Computed values

MACE-MPA-0 (machine-learned potential) predicts that cobalt carbonate (CoCO3) [No. 167] (on the lattice of MnCO3) (remark: without LO-TO splitting) has a highest optical phonon frequency at Γ of 1166 cm-1.
PET-OMAD-S (machine-learned potential) gives the yttrium scandium aluminum nitride YSc2AlN4 [No. 10] (remark: without LO-TO splitting) a highest optical phonon frequency at Γ of 694 cm-1.
PBEsol predicts that rutile titanium dioxide (-1.5% biaxial strain in the (001) plane) (remark: without LO-TO splitting) has a highest optical phonon frequency at Γ of 823 cm-1. In experiments on unstrained TiO2 (rutile, P42/mnm), the highest zone-centre phonon is 826 cm⁻¹ (B2g, highest Raman-active mode).
r2SCAN gives BaSb2O6 [P-31m] (+2.4% biaxial strain in the (0001) plane, other dimensions held) (remark: without LO-TO splitting) a highest optical phonon frequency at Γ of 639 cm-1.
GFN1-xTB (tight binding) gives Ge3Si [P3m1] (-1.2% biaxial strain in the (0001) plane) (remark: without LO-TO splitting) a highest optical phonon frequency at Γ of 339 cm-1.
PBE gives a sheet of indium gallium sulfide InGaS2 (remark: without LO-TO splitting) a highest optical phonon frequency at Γ of 320 cm-1.
PET-OMat-S (machine-learned potential) gives CuPt-ordered InGaAs2 [R3m] (+1.2% biaxial strain in the (0001) plane) (remark: without LO-TO splitting) a highest optical phonon frequency at Γ of 230 cm-1.
SevenNet-0 (machine-learned potential) gives rock-salt scandium nitride [No. 225] (+4.5% biaxial strain in the (001) plane) (remark: without LO-TO splitting) a highest optical phonon frequency at Γ of 286 cm-1. In the lab, ScN (Fm-3m) shows a highest zone-centre phonon of 340.7 cm⁻¹ (film, spectroscopic ellipsometry).
PET-MAD-S 1.6 (machine-learned potential) gives rutile hafnia (remark: without LO-TO splitting) a highest optical phonon frequency at Γ of 799 cm-1. As measured, HfO2 (monoclinic, P21/c) has a highest zone-centre phonon of 774 cm⁻¹ (highest Raman-active mode, Raman spectroscopy).
MACE-MPA-0 (machine-learned potential) gives ScPb2NbO6 [Amm2] (remark: without LO-TO splitting) a highest optical phonon frequency at Γ of 696 cm-1.
r2SCAN+rVV10 gives HfSSe [No. 12] (at 6 GPa) (remark: without LO-TO splitting) a highest optical phonon frequency at Γ of 334 cm-1.
PET-OMat-S (machine-learned potential) gives Ge8SiC [No. 44] (remark: without LO-TO splitting) a highest optical phonon frequency at Γ of 475 cm-1.
PBE gives PbMgO2 [P4/nmm] (remark: without LO-TO splitting) a highest optical phonon frequency at Γ of 526 cm-1.
PBE gives zinc-blende ZnSe [F-43m] (-1.5% biaxial strain in the (001) plane) (remark: without LO-TO splitting) a highest optical phonon frequency at Γ of 212 cm-1. Experimentally, unstrained ZnSe (zincblende, F-43m) has a highest zone-centre phonon of 207 cm⁻¹ (Raman scattering).
PET-OMat-S (machine-learned potential) predicts that ZrTa2W3C6 [Cm] (remark: without LO-TO splitting) has a highest optical phonon frequency at Γ of 696 cm-1.
PET-OMAD-S (machine-learned potential) predicts that MoWSe6 [P4mm] (remark: doubtful: it relaxed to a cell whose proportions differ from the given one's by over 8%; without LO-TO splitting) has a highest optical phonon frequency at Γ of 359 cm-1.